First-principles data

According to MACE-MPA-0 (machine-learned potential), rhombohedral Li₂TaNbSe₆ (space group No. 146) (remark: without LO-TO splitting) has a highest-frequency Γ mode without LO–TO splitting of 276 cm^-1.

According to GGA-PBEsol, AgCu2Sn (space group F-43m) (remark: without LO-TO splitting) has a highest-frequency Γ mode without LO–TO splitting of 165 cm^-1.

According to PET-OMat-S (machine-learned potential), trigonal Rb₂CuSbCl₆ (space group No. 164) (remark: without LO-TO splitting) has a highest-frequency Γ mode without LO–TO splitting of 247 cm^-1.

At the GGA-PBE level, tetragonal HfNbC₂ (space group No. 123) (remark: without LO-TO splitting) shows a highest-frequency Γ mode without LO–TO splitting of 612 cm^-1.

At the GGA-PBEsol level, wurtzite beryllium oxide (+1.6% uniaxial strain along [0001], other dimensions held) (remark: without LO-TO splitting) shows a highest-frequency Γ mode without LO–TO splitting of 861 cm^-1. Experimentally, unstrained BeO (bromellite, P63mc) has a highest zone-centre phonon of 1097 cm⁻¹ (Raman).

According to PET-OMat-S (machine-learned potential), triclinic Sn₆Pb₅Si (space group No. 1) (remark: without LO-TO splitting) has a highest-frequency Γ mode without LO–TO splitting of 271 cm^-1.

According to SevenNet-0 (machine-learned potential), Gd2AuSb4 (space group P-4m2) (remark: without LO-TO splitting) has a highest-frequency Γ mode without LO–TO splitting of 152 cm^-1.

According to PET-MAD-S 1.6 (machine-learned potential), WC-type tantalum arsenide (-1.5% biaxial strain in the (0001) plane) (remark: without LO-TO splitting) has a highest-frequency Γ mode without LO–TO splitting of 258 cm^-1. When unstrained TaAs (non-centrosymmetric body-centred tetragonal, I41md) is measured, the highest zone-centre phonon is 260.9 cm⁻¹ (single crystal, 300 K, polarized Raman scattering).

According to PET-MAD-S 1.6 (machine-learned potential), Cs2PdAuF6 (space group Fm-3m) (remark: without LO-TO splitting) has a highest-frequency Γ mode without LO–TO splitting of 428 cm^-1.

At the SevenNet-l3i5 (machine-learned potential) level, Ba2OFCl (space group Cmme) (remark: without LO-TO splitting) shows a highest-frequency Γ mode without LO–TO splitting of 431 cm^-1.

According to PET-OMat-S (machine-learned potential), monoclinic WCrAl₈ (space group No. 12) (remark: without LO-TO splitting) has a highest-frequency Γ mode without LO–TO splitting of 372 cm^-1.

According to MACE-MPA-0 (machine-learned potential), rhombohedral MgAl₂ZrO₆ (space group No. 155) (remark: without LO-TO splitting) has a highest-frequency Γ mode without LO–TO splitting of 733 cm^-1.

At the MACE-MPA-0 (machine-learned potential) level, Nb2Cd3As4 (space group P-43m) (remark: without LO-TO splitting) shows a highest-frequency Γ mode without LO–TO splitting of 169 cm^-1.

At the GGA-PBEsol level, GaAl5N3P3 (space group P3m1) (remark: without LO-TO splitting) shows a highest-frequency Γ mode without LO–TO splitting of 716 cm^-1.

At the GGA-PBE level, zinc-blende SiGe (+3.6% shear strain between [110] and [001]) (remark: without LO-TO splitting) shows a highest-frequency Γ mode without LO–TO splitting of 406 cm^-1. Experimentally, Si0.5Ge0.5 (diamond-type random alloy, Fd-3m) has a highest zone-centre phonon of 490 cm⁻¹ (film, 300 K, Raman scattering).

At the GGA-PBE level, cubic Ba2BiTaO6 (space group Fm-3m) (-1.5% uniaxial strain along [001]) (remark: without LO-TO splitting) shows a highest-frequency Γ mode without LO–TO splitting of 790 cm^-1.

At the MACE-MPA-0 (machine-learned potential) level, SbTaSe4 (space group Cmmm) (remark: without LO-TO splitting) shows a highest-frequency Γ mode without LO–TO splitting of 204 cm^-1.

According to r²SCAN, chalcopyrite magnesium silicon arsenide (space group No. 122) (remark: without LO-TO splitting) has a highest-frequency Γ mode without LO–TO splitting of 393 cm^-1.

According to MACE-MPA-0 (machine-learned potential), a freestanding sheet of tin(II) telluride (remark: doubtful: it relaxed to a cell whose proportions differ from the given one's by over 8%; without LO-TO splitting) has a highest-frequency Γ mode without LO–TO splitting of 153 cm^-1.

At the GGA-PBEsol level, trigonal MgCdNF (space group No. 156) (at 6 GPa) (remark: without LO-TO splitting) shows a highest-frequency Γ mode without LO–TO splitting of 581 cm^-1.

At the r2SCAN+rVV10 level, hexagonal WSnS₄ (space group No. 187) (remark: without LO-TO splitting) shows a highest-frequency Γ mode without LO–TO splitting of 411 cm^-1.

At the MACE-MPA-0 (machine-learned potential) level, monoclinic Co₃Ni₃GeSi₂ (space group No. 6) (remark: without LO-TO splitting) shows a highest-frequency Γ mode without LO–TO splitting of 433 cm^-1.

According to MACE-MPA-0 (machine-learned potential), cubic MgCdAl₄O₈ (space group No. 216) (remark: without LO-TO splitting) has a highest-frequency Γ mode without LO–TO splitting of 791 cm^-1.

According to EAM (force field), hcp gold (-1.6% biaxial strain in the (11-20) plane) (remark: without LO-TO splitting) has a highest-frequency Γ mode without LO–TO splitting of 139 cm^-1.

According to SevenNet-l3i5 (machine-learned potential), orthorhombic NiCuAl₂ (space group No. 65) (remark: without LO-TO splitting) has a highest-frequency Γ mode without LO–TO splitting of 393 cm^-1.

According to PET-OMat-S (machine-learned potential), tetragonal TaVS₅ (space group No. 107) (remark: without LO-TO splitting) has a highest-frequency Γ mode without LO–TO splitting of 475 cm^-1.

At the GGA-PBEsol level, CdHgS2 (space group P3m1) (remark: without LO-TO splitting) shows a highest-frequency Γ mode without LO–TO splitting of 291 cm^-1.

According to PET-OMAD-S (machine-learned potential), cubic barium stannate (-1.2% biaxial strain in the (110) plane) (remark: without LO-TO splitting) has a highest-frequency Γ mode without LO–TO splitting of 654 cm^-1. In experiments on BaSnO3 (cubic perovskite, Pm-3m), the highest zone-centre phonon is 723 cm⁻¹ (single crystal, LO3 mode, flux-grown, far-IR spectroscopy).

According to GFN1-xTB (tight binding), gallium phosphide (remark: without LO-TO splitting) has a highest-frequency Γ mode without LO–TO splitting of 300 cm^-1. In experiments on GaP (F-43m), the highest zone-centre phonon is 364.2 cm⁻¹ (far-infrared ellipsometry).

At the GGA-PBEsol level, MgCu2-type ZrZn₂ (at 2.5 GPa) (remark: without LO-TO splitting) shows a highest-frequency Γ mode without LO–TO splitting of 286 cm^-1.

At the SevenNet-0+D3(BJ) (machine-learned potential) level, TiNiSi (space group F-43m) (remark: without LO-TO splitting) shows a highest-frequency Γ mode without LO–TO splitting of 323 cm^-1.

At the GGA-PBE level, a freestanding sheet of gold(I) bromide (+1% biaxial strain in its plane) (remark: without LO-TO splitting) shows a highest-frequency Γ mode without LO–TO splitting of 233 cm^-1.